Calculated properties

## MgRh2Te4 in C2/m, (20-1) surface
learned potential, on a structure that it relaxed and DFT didn't results
C adsorption energy from a machine-learned potential (structure relaxed with the same potential): 4.66 eV
ΔE_ads of CH3 (ML potential for both geometry optimisation and energy): 0.87 eV
carbon adsorption energy minus CH3 adsorption energy, relaxed and evaluated with a machine-learning interatomic potential: 3.78 eV

## CsCdPO4 in P63
a hybrid's calculation of manganese's light (HSE06 ΔSCF on r2SCAN+U's structure, scaled to measurement) results
Mn²⁺ emission energy: 2.47 eV

## cubic potassium hexabromostannate(IV) in Fm-3m, no. 225
hybrid DFT (HSE06) results
calculated Eg^dir: 2.26 eV

## Si: silicon with 1 C and 2 Si added, in charge state +2, structure 97178e
Our DFT code (PBEsol) results
E − E_initial: 0.33 eV

## Li2HfF6 in P-31m
r2SCAN, with faces that PET-OMat relaxed and DFT didn't results
formation energy of a 5 nm nanoparticle (slabs relaxed with an MLIP only): -3.711 eV/atom

## CuAlO2:Mg,Ag ([Mg] = 10^15.7 cm⁻³, [Ag] = 10^16 cm⁻³) grown at 688 °C (anion share 0.2, Cu share 0.9)
VASP (PBEsol with hybrid band edges) results
thermodynamic supersaturation: -0.636 eV

## cubic PtSiS in P213, no. 198
DFT (r2SCAN) results
bulk modulus B: 159 GPa

## monoclinic Tl2Re3Se6 in C2/c, no. 15
r2SCANh results
calculated Eg^dir: 1.92 eV
theoretical density: 8.87 g/cc

## trigonal YAlSi2 in P-3m1, no. 164
DFT (r2SCAN) results
theoretical density: 3.63 g/cc
energy relative to competing phases: 13 meV per atom
atomization energy per atom: 4.75 eV/atom
density of states at the Fermi energy: 0.26 per eV per atom

## Be3Ga7AlI16 in P1
r2SCAN+rVV10 results
mean atomic volume: 35.3 Å³/atom

## Ge, doped with 10^20.05 cm⁻³ Ga, grown at 700 °C
VASP (PBEsol with hybrid band edges) results
remark: in holes, at the solubility limit
log10 of the doping limit in cm⁻³: 20.49

## HfIr3B4 in P63/m, interstitial H
DFT (r2SCAN) results
H–host binding energy for a single guest atom: -1.63 eV
ΔV_rel(H_i): 7.9 Å^3
change in total cell magnetisation on addition of one hydrogen atom: 0.00 Bohr magnetons

## trigonal trizinc diarsenate (Zn3(AsO4)2) in P-3, no. 147
NEVPT2 results
position of the ³T_2(³F) band of Ni²⁺: 0.86 eV
Ni²⁺ ³A_2 → ³T_1(F) transition energy: 1.50 eV
energy of the ³T_1(³P) absorption band of Ni²⁺: 3.16 eV

## rhombohedral GaHf5N6 in R-3m, no. 166
DFT (r2SCAN) results
mean atomic volume: 12.4 Å³/atom

## orthorhombic Mo4ReP5(001) slab in Amm2, no. 38
PET-MAD results
transition-state energy for N2 dissociation (MLIP energies and geometries): 0.61 eV
adsorption energy of intact N2 from a machine-learned potential, with geometries optimized by the same potential: -1.16 eV
E_ads(dissociated N2, adjacent fragments, MLIP//MLIP): -0.69 eV

## tetragonal Ba3Dy2O5Cl2 in I4/mmm, no. 139
DFT (r2SCAN) results
remark: 4f moments left out
net magnetic moment μ: 0.00 μB per atom

## orthorhombic titanium diphosphide (TiP2) in Pnma, no. 62, (210) face, another cut
DFT (r2SCAN) results
work function Φ: 4.77 eV

## trigonal lithium hexafluorotitanate (Li2TiF6) in P-31m, no. 162
r2SCAN+rVV10 results
theoretical density: 3.28 g/cc
energy relative to competing phases: -62 meV per atom
atomization energy per atom: 5.04 eV/atom

## tetragonal BaZr2S4 in I4/mmm, no. 139
r2SCAN+rVV10 results
mean atomic volume: 23.8 Å³/atom

## hexagonal ScIr3B2 in P6/mmm, no. 191
DFT (r2SCAN) results
remark: the magnetic order is undecided
net magnetic moment μ: 0.06 μB per atom

## monoclinic U2Mo3Ge4 in P21/c, no. 14
DFT (r2SCAN) results
max. atomic moment: 2.15 Bohr magnetons
saturation magnetisation μ_0M_s: 0.32 T
magnitude of the spin polarization at the Fermi level: 20 %
energy of the lowest non-ferromagnetic order relative to the ferromagnetic state: 7 meV per magnetic atom

## rhombohedral BaScCu8(0001) slab in R3m, no. 160
DFT (r2SCAN) results
surface energy per unit area: 0.73 J/m²

## rhombohedral LiIn(CO3)2 in R-3, no. 148
DFT (r2SCAN) results
net magnetic moment μ: 0.00 μB per atom

## cubic zinc thioindate(111) slab
r2SCAN+rVV10 results
surface energy per unit area: 0.68 J/m²